Calculated properties

IrMgSc2 in P4/mmm, biaxial ε_∥ = -0.5%, (110) plane
functional: PET-OMAD-S (machine-learned potential)
mean atomic volume: 20 Å³ per atom

AsNpTe in P4/nmm, uniaxially strained by +3% along [001]
functional: r2SCAN
mean atomic volume: 26 Å³ per atom

HgPbSeTe in R3m
functional: LDA
mean atomic volume: 35 Å³ per atom

Ni6Pd2SbSn3 in Pmm2, uniaxially strained by +1% along [001]
functional: HSE06
mean atomic volume: 16 Å³ per atom

titanium digermanide (TiGe2) in I4/mmm
functional: WC
mean atomic volume: 16 Å³ per atom
experimental value: TiGe2 (Fddd): volume = 15.97 Å³/atom (diffraction)

lanthanum disilicate (La2Si2O7) in C2/m
functional: PBEsol
mean atomic volume: 15 Å³ per atom
experimental value: La2Si2O7 (P-1): volume = 13.17 Å³/atom (diffraction)

Cu2SiSe3 in P21/c
functional: PET-MAD-S 1.6 (machine-learned potential)
mean atomic volume: 21 Å³ per atom

BIn3N2P2 in P3m1, biaxial ε_∥ = -3.6%, (0001) plane
functional: MS1
mean atomic volume: 16 Å³ per atom

barium hexafluoronickelate(IV) (BaNiF6) in R-3m
functional: SevenNet-l3i5 (machine-learned potential)
mean atomic volume: 14 Å³ per atom

CNH6F in R3m
functional: rev-vdW-DF2
mean atomic volume: 8 Å³ per atom

MoNb2Se8W in Pmm2
functional: r²SCAN+D3(BJ)
mean atomic volume: 21 Å³ per atom

Cu4Zn3 in Immm, under an applied pressure of 5 GPa
functional: PET-OMAD-S (machine-learned potential)
mean atomic volume: 12 Å³ per atom

BiNa3Sb2Sr3 in P-62m
functional: r2SCAN
mean atomic volume: 32 Å³ per atom

carbon diselenide (CSe2) in P63/mmc, under an applied pressure of 4 GPa
functional: r²SCAN+rVV10
mean atomic volume: 15 Å³ per atom

AgAuCoIn in I-4m2, under an applied pressure of 1.5 GPa
functional: PET-OMat-S (machine-learned potential)
mean atomic volume: 17 Å³ per atom

B7N4P3 in I-4m2, uniaxially strained by +2% along [100]
functional: HSE06
mean atomic volume: 8 Å³ per atom